According to rev-vdW-DF2, CaAgSi3 (space group I4mm) has a volume of 19 Å³/atom. At the DFT-r2SCAN level, Zr5TaPd2Zn4 (space group I4/mmm) shows a volume of 18 Å³/atom. According to DFT-PBEsol, rubidium hexafluoroantimonate (RbSbF<sub>6</sub>) (space group R-3) has a volume of 24 Å³/atom. At the DFT (LDA) level, AgMg<sub>2</sub>Pd (space group P4/mmm) shows a volume of 16 Å³/atom. At the DFT-PBEsol level, ordered Ga<sub>0.6</sub>Al<sub>0.4</sub>N (space group I-4m2) (pressurized to 6 GPa) shows a volume of 11 Å³/atom. According to DFT-r2SCAN, Ga2SiS (space group I-42d) (+1% uniaxial strain along [100]) has a volume of 22 Å³/atom. At the BEEF-vdW level, NbO<sub>6</sub>ScSr<sub>2</sub> (space group Fm-3m) shows a volume of 14 Å³/atom. According to DFT-r2SCAN, AgH<sub>6</sub>Rb<sub>2</sub>Rh (space group P-3m1) (biaxial ε<sub>∥</sub> = -4.5%, (0001) plane) has a volume of 15 Å³/atom. According to GFN1-xTB (tight binding), hexagonal gallium phosphide has a volume of 23 Å³/atom. Measurements on GaP (F-43m) find a volume of 20.24 Å³/atom (diffraction). At the DFT-HSE06 level, La<sub>2</sub>Sc (space group Cmcm) shows a volume of 34 Å³/atom. According to r²SCAN+SOC, A15 Nb<sub>3</sub>Rh (uniaxial strain ε = +0.5% along [110]) has a volume of 17 Å³/atom. In the lab, unstrained Nb3Rh (Pm-3n) shows a volume of 16.73 Å³/atom (diffraction). At the rVV10 level, AgAlTe2 (space group P-4m2) shows a volume of 32 Å³/atom. Measurements on AgAlTe2 (I-42d) find a volume of 29.31 Å³/atom (diffraction).